formula; symmetry; case; measured; functional; remark; result
MgGeCSe; R3m; -; -; MACE-MPA-0 (machine-learned potential); -; "G_Hill 13.40 GPa; E_Hill 37.26 GPa; stiffness matrix element C11 110.3 GPa; stiffness matrix element C12 50.61 GPa; stiffness matrix element C13 24.76 GPa; stiffness matrix element C33 95.72 GPa"
SrCaZr2O6; Imm2, orthorhombic; under 15 GPa pressure; -; LDA; -; "cell parameter a 5.554 angstrom; b 7.763 angstrom; lattice parameter c 5.605 angstrom; mass density 5.582 g/cm3; average nearest-neighbor distance 2.078 angstrom; minimum first-shell coordination distance d_min of O 2.025 angstrom"
HgSiN2; P3m1, trigonal; under 10 GPa pressure; -; r2SCAN; -; volume 11.6 A^3/atom
Mg2WB6; P6/mmm, hexagonal; +2% equibiaxial strain in (0001); -; PET-OMat-S (machine-learned potential); -; volume 9.5 A^3/atom
RuCoNiSi6; Imm2, orthorhombic; -; -; PBE; doubtful: it includes the strain energy of another functional's geometry; E_form -0.38 eV/atom
wurtzite LiF; -; -; LiF (Fm-3m): volume = 8.17 Å³/atom (diffraction); SevenNet-0 (machine-learned potential); -; volume 10.6 A^3/atom
ordered Sn0.5Ge0.5O2; Cmmm, orthorhombic; (001) plane strained biaxially by +2%, remaining dimensions unchanged; -; rigid-ion Morse (force field); -; "strain energy 14.29 meV atom⁻¹; mean in-plane normal stress in the tension-positive convention 10.19 GPa"
SnSSe; P21/m, monoclinic; -; -; LDA; doubtful: it includes the strain energy of another functional's geometry; E_form -0.44 eV/atom
YScAl2O6; I-42m, tetragonal; -; -; PBE; -; volume 10.0 A^3/atom
TiSiC2; R3m, rhombohedral; uniaxially strained by +2% along [0001], zero transverse strain; -; PBE; without LO-TO splitting; highest-frequency Γ mode without LO–TO splitting 710 1/cm
NiAs-type MnSe; P63/mmc, hexagonal; +1% uniaxial strain parallel to [1-100]; -; B3LYP; -; magnetic moment 0.00 μB per atom
TaNb5N6; R32, rhombohedral; under 9 GPa pressure; -; PBE; -; relative volume change -2.650 %
Cs2ZnSeSO6; R-3m, rhombohedral; +1% equibiaxial strain in (0001); -; PBEsol; -; "strain energy 1.251 meV atom⁻¹; mean in-plane normal stress in the tension-positive convention 1.345 GPa"
WMoS2Se2; P-6m2; +2% uniaxial strain along [1-100]; -; LDA; -; volume 18.5 A^3/atom
antiferrodistortive SrTiO3; -; -3.6% equibiaxial strain in (001); -; PET-OMat-S (machine-learned potential); -; "strain energy 31.57 meV atom⁻¹; mean in-plane normal stress in the tension-positive convention -11.88 GPa"
RuCoPtSi6; Imm2, orthorhombic; +1.5% equibiaxial strain in (100); -; PBE; -; "cell parameter a 3.808 angstrom; b 6.274 angstrom; lattice parameter c 11.12 angstrom; mass density 6.543 g/cm3; average nearest-neighbor distance 2.361 angstrom; minimum first-shell coordination distance d_min of Co 2.307 angstrom"
GeO2; I41/amd, tetragonal; -; GeO2 (P42/mnm): static permittivity = 14.5 (single crystal, in the basal plane, infrared reflectance); PBEsol; -; total (electronic + ionic) dielectric constant 11.7
Au2In; P63/mmc, hexagonal; -; -; r2SCAN; -; computed VBM–CBM gap 0.00 eV
Ni2ZnTi; Fm-3m, cubic; -; -; r2SCAN; -; bulk modulus B0 178 GPa
Sr2CaTi3O9; P4/mmm, tetragonal; under 3 GPa pressure; -; AM05; -; electron band mass 0.52 mₑ
Sr3Ru2SnO9; Cmmm; -; -; MACE-MPA-0 (machine-learned potential); -; min. optical phonon freq. at Γ (imag. as negative) -97.36 1/cm
Cd2Sc2InGaO8; C2/m, monoclinic; -3% equibiaxial strain in (010); -; TASK; -; electron band mass 0.32 mₑ
ordered In0.5Ga0.5S; -; ultrathin sheet; -; PET-OMAD-S+D3(BJ) (machine-learned potential); without LO-TO splitting; highest-frequency Γ mode without LO–TO splitting 329 1/cm
CdHgSSe; R3m, rhombohedral; (0001) plane strained biaxially by -4.5%, remaining dimensions unchanged; -; PET-OMAD-S (machine-learned potential); -; "strain energy 45.87 meV atom⁻¹; mean in-plane normal stress in the tension-positive convention -6.707 GPa"
Na2Mg5Sn3; I4/mmm, tetragonal; +1.5% equibiaxial strain in (001); -; PBEsol; -; "density of states within about 0.2 eV of the Fermi energy 0.317 states/eV per atom; strain energy 0.723 meV atom⁻¹; mean in-plane normal stress in the tension-positive convention 0.323 GPa"
Sc2ZnPb; P4/mmm, tetragonal; +4.5% uniaxial strain parallel to [100]; -; PBE; -; computed VBM–CBM gap 0.00 eV
Sr2HfSnO6; P4/m, tetragonal; -; -; LDA; -; volume 13.1 A^3/atom
CdSb; P4/mmm, tetragonal; at the lattice parameters of InSb; -; SCAN; -; density of states within about 0.2 eV of the Fermi energy 0.476 states/eV per atom
rock-salt GeSe; Fm-3m, cubic; -; GeSe (Pnma): volume = 22.57 Å³/atom (diffraction); PBEsol; -; volume 21.5 A^3/atom
Mg2CrSeO8; Amm2, orthorhombic; at the lattice parameters of Mg2CrWO8; -; PBE; doubtful; electron band mass 3.18 mₑ
cubic SrNbO3; -; uniaxially strained by -1.5% along [110], zero transverse strain; -; PBE; -; "average nearest-neighbor distance 2.182 angstrom; minimum first-shell coordination distance d_min of O 2.016 angstrom; longest O bond length in the first coordination shell 2.031 angstrom"
WMoS3Se; P3m1, trigonal; under 1 GPa pressure; -; GFN1-xTB (tight binding); -; volume 17.4 A^3/atom